Simulation summary

* cubic Cs2InSbBr6 (#225), -2% biaxial strain parallel to (111): PBEsol a-axis lattice constant 11.48 Å, mass density 4.320 g/cm^3, mean NN distance 3.044 Å, shortest In nearest-neighbour distance 2.948 Å, d_max from In to its first coordination shell 2.948 Å, (111) out-of-plane strain 3.228 %
* cubic Cu5Zn8 (#217): PBE a-axis lattice constant 8.883 Å, mass density 7.966 g/cm^3, mean NN distance 2.547 Å; vs experiment: a = 8.85 Å (gamma-brass)
* monoclinic PbPdCo2O4 (#10), ε_[010] = -1.5%, uniaxial: PBEsol a-axis lattice constant 4.899 Å, b-axis lattice constant 2.871 Å, c lattice constant 6.570 Å, mass density 9.183 g/cm^3, mean NN distance 1.971 Å, shortest O nearest-neighbour distance 1.852 Å
* Sn2GeMgO4, sheet, +0.8% uniaxial strain along a shortest lattice vector: PBEsol a-axis lattice constant 4.037 Å, b-axis lattice constant 7.008 Å, mean NN distance 2.023 Å, vertical distance between the top and bottom atoms 2.339 Å, shortest Ge nearest-neighbour distance 1.998 Å, d_max from Ge to its first coordination shell 2.157 Å
* rhombohedral Ba2FeAl6O12 (#148): PBE+U a-axis lattice constant 8.263 Å, c lattice constant 16.02 Å
* hexagonal SrHCl (#194): PBEsol a-axis lattice constant 4.083 Å, c lattice constant 8.002 Å, mass density 3.567 g/cm^3, mean NN distance 2.602 Å; vs experiment: SrHCl (PbFCl type, P4/nmm): density = 3.52 g/cm³
* cubic ScPb2TaO6 (#225): PBE a-axis lattice constant 8.203 Å, mass density 8.859 g/cm^3, mean NN distance 2.190 Å; vs experiment: a = 8.136 Å (powder X-ray diffraction)
* monoclinic TiPt2NiSi4 (#6), ε_[010] = -1%, uniaxial: PBE a-axis lattice constant 5.529 Å, b-axis lattice constant 3.472 Å, c lattice constant 6.146 Å, mass density 8.571 g/cm^3, mean NN distance 2.427 Å, shortest Pt nearest-neighbour distance 2.427 Å
* rhombohedral ScInN2 (#166), -2.4% biaxial strain parallel to (0001): PBEsol a-axis lattice constant 3.171 Å, c lattice constant 15.77 Å, mass density 6.816 g/cm^3, mean NN distance 2.234 Å, shortest In nearest-neighbour distance 2.294 Å, d_max from In to its first coordination shell 2.294 Å
* orthorhombic AgCu2Al (#65): PBE a-axis lattice constant 5.722 Å, b-axis lattice constant 6.621 Å, c lattice constant 2.998 Å, mass density 7.658 g/cm^3, mean NN distance 2.652 Å
* monoclinic Ti4GeSi7 (#5), ε_[001] = +1.5%, uniaxial: PBEsol a-axis lattice constant 4.770 Å, b-axis lattice constant 8.219 Å, c lattice constant 8.659 Å, mass density 4.507 g/cm^3, mean NN distance 2.547 Å, shortest Si nearest-neighbour distance 2.515 Å
* MnP-type NiSi (#62), -2.4% biaxial strain parallel to (010): PBEsol a-axis lattice constant 4.994 Å, b-axis lattice constant 3.456 Å, c lattice constant 5.374 Å, mass density 6.214 g/cm^3, mean NN distance 2.257 Å, shortest Ni nearest-neighbour distance 2.257 Å; vs experiment: NiSi (Pnma): a = 5.182, b = 3.334, c = 5.619 Å (powder X-ray diffraction, on the paper's own axes); unstrained NiSi (orthorhombic, Pnma): density = 5.97 g/cm³ (calculated from X-ray lattice constants)
* tetragonal Ta5Fe4P4 (#87): PBE a-axis lattice constant 9.873 Å, c lattice constant 3.535 Å
* orthorhombic HfZrN2 (#59), +2% biaxial strain parallel to (001): r2SCAN a-axis lattice constant 3.223 Å, b-axis lattice constant 5.558 Å, c lattice constant 5.422 Å, mass density 10.18 g/cm^3, mean NN distance 2.258 Å, shortest Hf nearest-neighbour distance 2.244 Å
* tetragonal NaBiS2 (#141), +2% biaxial strain parallel to (001): PBEsol a-axis lattice constant 5.734 Å, c lattice constant 11.52 Å, mass density 5.192 g/cm^3, mean NN distance 2.807 Å, shortest Bi nearest-neighbour distance 2.787 Å, d_max from Bi to its first coordination shell 2.869 Å
* CaPd2As2 (I4/mmm), -4.5% biaxial strain in the (001) plane: r2SCAN a-axis lattice constant 4.111 Å, c lattice constant 10.78 Å, mass density 7.340 g/cm^3, mean NN distance 2.627 Å, shortest Ca nearest-neighbour distance 3.158 Å, d_max from Ca to its first coordination shell 3.390 Å; vs experiment: unstrained CaPd2As2 (ThCr2Si2-type, collapsed tetragonal, I4/mmm): a = 4.282, c = 10.088 Å (powder XRD)
* hexagonal TaNbC2 (#187): PBE a-axis lattice constant 3.712 Å, c lattice constant 4.426 Å, mass density 9.364 g/cm^3, mean NN distance 2.143 Å
* PbSiP2 (R3m): PBE+D3(BJ) a-axis lattice constant 3.733 Å, c lattice constant 25.30 Å, mass density 4.849 g/cm^3, mean NN distance 2.343 Å, shortest Pb nearest-neighbour distance 2.630 Å, d_max from Pb to its first coordination shell 2.630 Å
* MgSnO2 (Imma): PBE+D3(BJ) a-axis lattice constant 5.530 Å, b-axis lattice constant 5.578 Å, c lattice constant 8.509 Å, mass density 4.430 g/cm^3, mean NN distance 2.058 Å, shortest O nearest-neighbour distance 2.003 Å
* monoclinic TiVO4 (#8), ε_[010] = +3%, uniaxial: PBE a-axis lattice constant 12.02 Å, b-axis lattice constant 3.865 Å, c lattice constant 6.485 Å, mass density 3.739 g/cm^3, mean NN distance 1.843 Å, shortest Ti nearest-neighbour distance 1.774 Å
* orthorhombic Ca3MgF8 (#65), -3% biaxial strain parallel to (010): PBE a-axis lattice constant 7.332 Å, b-axis lattice constant 10.96 Å, c lattice constant 3.728 Å, mass density 3.287 g/cm^3, mean NN distance 2.236 Å, shortest Mg nearest-neighbour distance 2.176 Å
* monoclinic Zn3S2Se (#9), ε_[100] = -0.8%, uniaxial: LDA a-axis lattice constant 6.528 Å, b-axis lattice constant 11.44 Å, c lattice constant 6.571 Å, mass density 4.857 g/cm^3, mean NN distance 2.303 Å, shortest Zn nearest-neighbour distance 2.281 Å
* RuCo2NiSi8 (Pmmm): PBEsol a-axis lattice constant 3.757 Å, b-axis lattice constant 5.533 Å, c lattice constant 7.591 Å, mass density 5.286 g/cm^3, mean NN distance 2.315 Å, shortest Ni nearest-neighbour distance 2.334 Å
* trigonal CdZn5S6 (#156): LDA a-axis lattice constant 3.782 Å, c lattice constant 18.79 Å, mass density 4.508 g/cm^3, mean NN distance 2.307 Å
* monoclinic Mg2CdHgTe4 (#8): PBEsol a-axis lattice constant 15.16 Å, b-axis lattice constant 4.585 Å, c lattice constant 7.886 Å, mass density 5.366 g/cm^3, mean NN distance 2.790 Å, ∠(a, c) of the conventional cell 100.2 deg
* CoPd3Cu2Sn6 (P-3m1), -3% uniaxial strain along [0001]: PBEsol a-axis lattice constant 4.091 Å, c lattice constant 15.30 Å, mass density 9.121 g/cm^3, mean NN distance 2.581 Å, shortest Co nearest-neighbour distance 2.399 Å, d_max from Co to its first coordination shell 2.603 Å
* monoclinic TiCu3O4 (#10), at 3 GPa: r2SCAN a-axis lattice constant 5.367 Å, b-axis lattice constant 2.941 Å, c lattice constant 5.997 Å, mass density 5.592 g/cm^3, mean NN distance 1.861 Å, shortest O nearest-neighbour distance 1.789 Å
* tetragonal Ba2PbSnO6 (#123), ε_[110] = -0.5%, uniaxial: r2SCAN a-axis lattice constant 5.951 Å, c lattice constant 4.220 Å, mass density 7.740 g/cm^3, mean NN distance 2.253 Å, shortest Sn nearest-neighbour distance 2.046 Å, d_max from Sn to its first coordination shell 2.110 Å
* trigonal TaNb4CrN6 (#156), ε_[11-20] = -0.8%, uniaxial: r2SCAN a-axis lattice constant 2.924 Å, c lattice constant 16.94 Å, mass density 9.166 g/cm^3, mean NN distance 2.184 Å, shortest Nb nearest-neighbour distance 2.200 Å, d_max from Nb to its first coordination shell 2.230 Å
* Ge4Se3Te (Pm), -2.4% biaxial strain in the (001) plane: r2SCAN+rVV10 a-axis lattice constant 4.473 Å, b-axis lattice constant 3.798 Å, c lattice constant 11.33 Å, mass density 5.650 g/cm^3, mean NN distance 2.566 Å, shortest Te nearest-neighbour distance 2.697 Å
* TiTaRu2 (Fm-3m), at 6 GPa: PBE a-axis lattice constant 6.206 Å, mass density 11.98 g/cm^3, mean NN distance 2.687 Å, shortest Ti nearest-neighbour distance 2.687 Å, d_max from Ti to its first coordination shell 2.687 Å, ΔV/V0 -2.402 %
* orthorhombic NbRuCo2 (#25), ε_[100] = +1%, uniaxial: PBEsol a-axis lattice constant 3.722 Å, b-axis lattice constant 3.672 Å, c lattice constant 10.99 Å, mass density 10.34 g/cm^3, mean NN distance 2.570 Å, shortest Nb nearest-neighbour distance 2.531 Å